DFT results

Crystal & Symmetry & System & experiment & Functional & Remark & Calculated bandgap energy [eV] \\
\hline
WSSe & Cm, monoclinic & - & WSSe (P3m1): optical gap = 1.89 eV (film, 1 layer, 4 K, reflectance contrast and photoluminescence) & HSE06+D3(BJ) & - & 1.53 \\
Ga7P3As4 & R3m, rhombohedral & - & - & r²SCAN+SOC & - & 1.18 \\
NaZnAsO4 (sodium zinc arsenate) & I-4, tetragonal & - & - & PBEsol & - & 2.87 \\
TaTiPt10 & C2/m, monoclinic & - & - & PBEsol & - & 0.00 \\
NbVTi2O8 & C222, orthorhombic & same cell size and shape as NbWTi2O8 & - & r2SCAN & - & 0.00 \\
YMn2SnSi & I4mm, tetragonal & - & - & r2SCAN & - & 0.00 \\
Pb2Hf2ZrO8 & C2/m & at 20 GPa & - & r2SCAN & - & 3.38 \\
Pd3InSn2 & P-6m2, hexagonal & at a pressure of 2 GPa & - & HSE06 & - & 0.00 \\
Ta2Ir & I4/mmm & -1% uniaxial strain along [001] & - & HSE06 & - & 0.00 \\
pyrite-type GeN2 & - & - & - & HSE06 & - & 3.88 \\
Sn7Se5Te2 & R-3m & - & - & r2SCAN & - & 0.00 \\
IrCo3Al4 & P4/mmm, tetragonal & - & - & r2SCAN & - & 0.00 \\
AlIn3Br12 & C2, monoclinic & +2.4% (100) biaxial strain, out-of-plane dimension fixed & - & HSE06+D3 & - & 3.77 \\
SbP & C2/m & at 0.5 GPa & - & rSCAN & - & 0.00 \\
ilmenite-type CuVO3 & R-3, rhombohedral & +4.5% axial strain along [0001] at fixed cross-section & - & r²SCANh & - & 1.30 \\
Ba2Ag2Te2Se & C2/m & - & - & PBEsol+D3(BJ) & - & 1.06 \\
Ba6AlPbSb & P-6, hexagonal & - & - & vdW-DF-C09 & - & 0.00 \\
Mg2LaAu2Ga2 & R-3m, rhombohedral & - & - & HSE06 & - & 0.00 \\
Ga2Al2BAs5 & R3m, rhombohedral & uniaxial [0001] strain of -3.6% & - & HSE06 & - & 0.86 \\
ZrMnGaC & P-6m2 & on the lattice of TiMnGaC & - & PBEsol+DMFT & - & 0.00 \\
ZrSnS2Se2 & Cm, monoclinic & - & - & r²SCANh & - & 0.72 \\
MnN2Se2 & C2/m, monoclinic & ++− spin pattern & - & HSE12 & - & 0.00 \\
Sr3Ga3Ge2TaO14 & P321, trigonal & +3% (0001) biaxial strain, out-of-plane dimension fixed & - & HSE06 & - & 5.07 \\
Mn3Fe9NiPt2 & Cm, monoclinic & - & - & PBEsol & doubtful & 0.00 \\
HgMgSeTe & P3m1 & - & - & HSE06 & - & 0.56 \\
delafossite silver aluminum oxide & R-3m, rhombohedral & uniaxial [11-20] strain of -0.75% & unstrained AgAlO2 (R-3m): optical gap = 3.6 eV (powder, diffuse reflectance) & LDA & - & 1.47 \\
TiO2 (titania) & P6222, hexagonal & - & TiO2 (anatase, I41/amd): band gap = 3.2 eV & rev-vdW-DF2 & - & 3.31 \\
Au3PSSe3 & Cm, monoclinic & - & - & HSE06 & doubtful: it relaxed to a cell whose proportions differ from the given one's by over 8% & 1.41 \\
Hf3Co2Ag3 & P-62m, hexagonal & - & - & AM05 & - & 0.00 \\
BaSrZrMnO6 & F-43m, cubic & ++− spin pattern & - & HISS & - & 4.18 \\
SrZrTeO6 & P312, trigonal & - & - & HSE06 & - & 4.64 \\
MgBeZn2Se4 & Fmm2 & - & - & PBE0 & - & 3.78 \\